DFT results

| crystal | space group | system | method | mean atomic volume [A^3/atom] | lab value |
|---|---|---|---|---|---|
| Rb3Tl7S5 | P1, #1 | - | PBEsol | 30.6 | - |
| MnCrF4 | I4_1md, #109 | - | r2SCAN | 13.2 | - |
| ZrCo3B2 | P6/mmm, #191 | spin polarization neglected | r2SCAN | 10.2 | ZrCo3B2 (P6/mmm): volume 10.39 Å³/atom (diffraction) |
| K2Ti2O5 | Fdd2, #43 | - | r²SCAN+U | 18.8 | - |
| La2CoReO6 | P2_1/c, #14 | - | r2SCAN | 12.7 | - |
| BaPd4As4 | I422, #97 | - | r2SCAN | 20.8 | - |
| NiRhP | Pnma | - | r2SCAN | 11.8 | - |
| HfNiOsB | Pmma | - | r2SCAN | 12.4 | - |
| Li4SmTl3 | Ima2, #46 | - | r2SCAN | 21.3 | - |
| Li3AlP2 | Ibam | - | PBE | 16.6 | - |
| LiTmO2 | I4_1/amd, #141 | - | r2SCAN | 12.0 | - |
| KCaGeS3 | Cm, #8 | - | r2SCAN | 26.6 | - |
| Li3BiCuO5 | P-1, #2 | - | r2SCAN | 10.1 | - |
| Gd2AuON | I-4m2 | - | r2SCAN | 19.8 | - |
| Li2AuSn2 | I4_1/amd, #141 | - | r2SCAN | 20.7 | - |
| ScAlF6 | Fm-3m, #225 | - | PBE0 | 13.9 | - |
| FeTi4(PO4)6 | R-3 | - | r²SCAN+U | 12.6 | - |
| ThGaAl | P63/mmc | - | r2SCAN | 22.7 | - |
| SrB2C6 | P6/mmm, #191 | - | LDA | 12.0 | - |
| BaPbF6 | R-3m | - | r²SCAN+rVV10 | 15.5 | volume 15.08 Å³/atom (diffraction) |
| MnO | Pmmn, #59 | - | r²SCAN+U | 11.0 | MnO (Fm-3m): volume 10.99 Å³/atom (diffraction) |
| ZnFe2Se4 | I-4, #82 | - | r²SCAN+rVV10 | 23.2 | - |
| Gd3Ni2 | P-4c2, #116 | - | PBE | 23.2 | Gd3Ni2 (C2/m): volume 23.18 Å³/atom (293 K, diffraction) |
| YBi2O4Cl | P4/mmm, #123 | - | HSE06+D3 | 15.9 | volume 16.46 Å³/atom (diffraction) |